Simulation summary

| crystal | symmetry | system | method | remark | result | observed |
|---|---|---|---|---|---|---|
| PbSiGe2 | P3m1, No. 156 | fixed SnSiGe2 cell | DFT (PBE) | - | avg. NN distance r_NN 2.492 angstrom; ⟨d⟩ from the Pb site to its 4 NNs 2.655 angstrom | - |
| Hf3ZrN4 | C2/m, No. 12 | +1% [001] uniaxial strain | DFT (PBEsol) | - | N(E) within ~0.2 eV of E_F 0.301 states/eV per atom; strain energy 1.276 meV/atom; uniaxial stress (+ tensile, − compressive) 3.584 GPa | - |
| PtGe2 | Pnnm | - | LDA (VWN) | - | N(E) within ~0.2 eV of E_F 0.376 states/eV per atom | - |
| zinc-blende SiGe | - | biaxial ε_∥ = -1.6%, (001) plane | DFT (PBEsol) | - | softest optical mode frequency at q = 0 (negative if unstable) 413.0 cm-1; mean high-frequency relative permittivity 14.78 | - |
| SrCaRu2O6 | I-42m | -2.4% biaxial strain in the (001) plane | DFT (PBEsol) | - | N(E) within ~0.2 eV of E_F 0.537 states/eV per atom; spin polarisation near the Fermi level -13.98 %; maximum local spin moment 0.834 Bohr magnetons; strain energy 13.76 meV/atom; average in-plane stress (σ_xx + σ_yy)/2 (tensile > 0) -7.883 GPa | - |
| spinel MgGa2O4 | Fd-3m | +4.5% biaxial strain in the (001) plane | PW91 | - | computed energy gap 3.31 eV | - |
| TaNbP2 | P3m1, No. 156 | - | DFT (PBE) | doubtful | N(E) within ~0.2 eV of E_F 0.421 states/eV per atom | - |
| Ca4Mn6MoO16 | Fmm2, No. 42 | - | PBE+U | - | maximum local spin moment 3.720 Bohr magnetons | - |
| Nb2CN | P3m1, No. 156 | +2.4% [1-100] uniaxial strain | DFT (PBEsol) | - | N(E) within ~0.2 eV of E_F 0.661 states/eV per atom; ⟨v_F⟩ 3.783 10⁵ m/s; strain energy 1.146 meV/atom; uniaxial stress (+ tensile, − compressive) 1.360 GPa | - |
| HgCdSTe | P3m1, No. 156 | - | HSE03 | - | computed energy gap 0.20 eV | - |
| Li2Ag4ZnPb | R-3m, No. 166 | - | PET-OMat-S (machine-learned potential) | - | G_VRH 14.97 GPa; modulus of elasticity (Hill average) 41.33 GPa; elastic tensor component C11 93.24 GPa; elastic tensor component C12 41.91 GPa; elastic tensor component C13 38.29 GPa; elastic tensor component C33 94.46 GPa | - |
| InScN2 | P4/mmm, No. 123 | fixed YScN2 cell | DFT (PBEsol) | doubtful: the gap is so narrow that the bands may be crossed or inverted | computed energy gap 0.06 eV | - |
| Au7GeSi | P3m1, No. 156 | - | MACE-MPA-0 (machine-learned potential) | without LO-TO splitting | ω_max(Γ) 174 cm-1 | - |
| HfZrSe4 | C2/m | +6.75% shear strain between [010] and [001] | vdW-DF-cx | - | computed energy gap 0.00 eV | - |
| hexagonal Mg2Ni | P6_222, No. 180 | -1% [0001] uniaxial strain | EAM (force field) | doubtful: it relaxed to a cell whose proportions differ from the given one's by over 8% | cell volume per atom 19.1 Å3/atom | unstrained Mg2Ni (P6222): volume = 17.25 Å³/atom (diffraction) |
| rutile chromium(IV) oxide | - | +1.5% uniaxial deformation along [001], cell otherwise fixed | DFT (PBEsol) | - | magnetization M 0.67 μ_B/atom | unstrained CrO2 (P42/mnm): saturation moment per atom = 0.677 μB |
| distrontium copper trioxide | Immm, No. 71 | +1.5% [010] uniaxial strain | DFT (r2SCAN) | - | computed energy gap 0.00 eV | unstrained Sr2CuO3 (single-chain cuprate, Immm): band gap = 1.5 eV |
| Ga3AsP2O12 | C2, No. 5 | - | DFT (r2SCAN) | - | softest optical mode frequency at q = 0 (negative if unstable) 50.09 cm-1; mean high-frequency relative permittivity 2.703; directionally averaged long-wavelength refractive index 1.644 | - |
| Ag2In2SnSb | P-4m2 | - | MACE-MPA-0 (machine-learned potential) | without LO-TO splitting | ω_max(Γ) 121 cm-1 | - |
| Ti3V2N5 | Immm, No. 71 | - | PET-MAD-S 1.6 (machine-learned potential) | - | G_VRH 130.9 GPa; modulus of elasticity (Hill average) 339.1 GPa; ν_VRH 0.296; v_L (polycrystal) 8.886 km s⁻¹; shear sound speed (polycrystalline) 4.787 km s⁻¹; elastic-constant Debye temperature T_D 760.0 K | - |
| HfZr2TiO8 | Cmmm, No. 65 | biaxial ε_∥ = -2%, (001) plane | DFT (PBE) | - | computed smallest direct gap 2.540 eV | - |
| Ca3In2As4 | Pnnm, No. 58 | biaxial ε_∥ = -3%, (010) plane | MACE-MPA-0 (machine-learned potential) | - | strain energy 14.35 meV/atom; average in-plane stress (σ_xx + σ_yy)/2 (tensile > 0) -3.011 GPa | - |
| Sc2InAlN4 | I-4m2, No. 119 | biaxial ε_∥ = +0.8%, (100) plane | PET-MAD-S 1.6 (machine-learned potential) | - | strain energy 1.759 meV/atom; average in-plane stress (σ_xx + σ_yy)/2 (tensile > 0) 3.180 GPa | - |
| silver mercuric iodide | I-4, No. 82 | biaxial ε_∥ = +2.4%, (001) plane | GLLB-SC | - | computed energy gap 2.19 eV | Ag2HgI4 (I-4): band gap = 2.45 eV (nanostructure, diffuse reflectance) |